Compound, Space group, Case, lab value, Theory, Remark, Result
Al2GaSb3, "I-4m2, No. 119", at 1.5 GPa, -, evGW@r2SCAN, "doubtful: the pseudopotential, basis or grid may have caused an error", theoretical band gap Eg 1.6 eV
AgCu3, "I4/mmm, No. 139", -, -, PBEsol, -, formation energy per atom 0.1 eV per atom
CdPbS3Sn, "P3m1, No. 156", -1.5% biaxial strain in the (0001) plane, -, MS2, -, strain energy 3.520 meV per atom; ⟨σ∥⟩ (tension positive) -1.521 GPa
MoNa2O2Se2, "C2/c, No. 15", -, -, HSE06, doubtful: it relaxed to a cell whose proportions differ from the given one's by over 8%; without LO-TO splitting, highest phonon wavenumber at q = 0 (without LO–TO splitting) 931 cm^-1
Al2LaPd5, "I4/mmm, No. 139", -, -, PBEsol, -, bulk elastic modulus 140 GPa
LaScSi2, "Amm2, No. 38", -, -, r²SCAN, -, theoretical density 4.447 g/cm^3; mean nearest-neighbour distance 2.711 Å; a 3.837 Å; cell length b 4.283 Å; lattice constant c 10.91 Å; mean bond length between the Sc site and its 7 nearest neighbours 3.003 Å
Mg4SSeTe2, "P3m1, No. 156", -, -, PBEsol, -, bulk elastic modulus 42 GPa
AuCuIn4Sc6, "I4/mmm, No. 139", -3% biaxial strain in the (001) plane, -, r2SCAN+D3(BJ)-ATM, -, N(E) within ~0.4 eV of EF 0.793 states/eV per atom; ⟨σ∥⟩ (tension positive) -2.073 GPa
MoCo, Pmma, -, -, HSE06, -, N(E) within ~0.2 eV of EF 0.636 states/eV per atom; mean carrier speed at the Fermi energy 5.369 10⁵ m/s
Br2ClLu, "P1, No. 1", -, -, GAM, doubtful: it includes the strain energy of another functional's geometry, formation energy per atom -1.8 eV per atom
As2Sr2Zn, "P3m1, No. 156", -, -, PET-OMat-S (machine-learned potential), -, formation energy per atom -0.8 eV per atom
Al5AsP2Sb2, "R3m, No. 160", -, -, PBEsol, -, formation energy per atom -0.3 eV per atom
MgZn3Se2Te2, C2, -, -, r²SCAN, -, formation energy per atom -0.8 eV per atom
ordered Hg0.2Zn0.8Te, "R3m, No. 160", -, -, TM, -, CBM effective mass 0.07 m_e
BeCu2GeS4, "I-42m, No. 121", -, -, PET-OMAD-S (machine-learned potential), -, V/N 17 Å³ per atom
Ga2MgSe4, "P-42m, No. 111", -, -, PET-OMAD-S+D3(BJ) (machine-learned potential), -, bulk elastic modulus 45 GPa
Zn3AsCl2I, Pm, -, -, MACE-MPA-0+D3(BJ) (machine-learned potential), -, formation energy per atom -0.8 eV per atom
Cu2InPd2Sn, "I4mm, No. 107", +0.8% biaxial strain in the (110) plane, -, PBEsol, -, V/N 16 Å³ per atom
Cu2PtZn3, "P4/mmm, No. 123", on the lattice of PtAu2Zn3, -, r²SCAN, -, N(E) within ~0.2 eV of EF 0.271 states/eV per atom
AlInLi2Se4, "I-4, No. 82", -, -, r²SCAN, -, theoretical density 3.959 g/cm^3; mean nearest-neighbour distance 2.461 Å; a 5.932 Å; lattice constant c 11.24 Å; mean bond length between the Li site and its 4 nearest neighbours 2.557 Å
IrMo2Ni, "I4/mmm, No. 139", -, -, PBEsol, -, bulk elastic modulus 299 GPa
ordered Ge0.6Si0.4, "R-3m, No. 166", +1.5% biaxial strain in the (0001) plane, -, r²SCAN, -, strain energy 5.946 meV per atom; ⟨σ∥⟩ (tension positive) 2.854 GPa
ordered W0.5Mo0.5Al, "Pmmm, No. 47", -, -, PBEsol+DMFT, -, theoretical band gap Eg 0.0 eV
O4VZr, "Pc, No. 7", -, -, PET-OMat-S (machine-learned potential), -, V/N 11 Å³ per atom
F4H2KRb, "I422, No. 97", at 2 GPa, -, r²SCAN, without LO-TO splitting, highest phonon wavenumber at q = 0 (without LO–TO splitting) 1414 cm^-1
AsP, "P-3m1, No. 164", -, -, rVV10, -, V/N 24 Å³ per atom
AlB2GaN4, "R3m, No. 160", +1% biaxial strain in the (0001) plane, -, HSE06, -, theoretical Eg^dir 5.052 eV
AlIn2O6Sc, "R-3, No. 148", -, -, PBEsol, -, Debye temperature derived from elastic moduli 571.1 K
Ir2RuW, "Ama2, No. 40", -, -, SevenNet-l3i5 (machine-learned potential), -, G_VRH 106.9 GPa; Hill-averaged Young's modulus 291.0 GPa; νH 0.361; longitudinal wave velocity of the polycrystalline aggregate 5.099 km s⁻¹; vt (polycrystal) 2.379 km s⁻¹; Debye temperature derived from elastic moduli 325.5 K
HfS2, C2/m, -, HfS2 (P-3m1): highest zone-centre phonon = 338 cm⁻¹ (Raman at room temperature), PBEsol, without LO-TO splitting, highest phonon wavenumber at q = 0 (without LO–TO splitting) 401 cm^-1
cubic perovskite CsF3Hg, -, -1.2% biaxial strain in the (111) plane, unstrained CsF3Hg (Pm-3m): volume = 19.09 Å³/atom (diffraction), LDA, -, V/N 18 Å³ per atom
CsHSe, "P21/m, No. 11", -, "CsHSe (Pm-3m): formation enthalpy = -36.7 kcal/mol, or -0.53 eV/atom (298 K)", PBEsol, -, formation energy per atom -0.7 eV per atom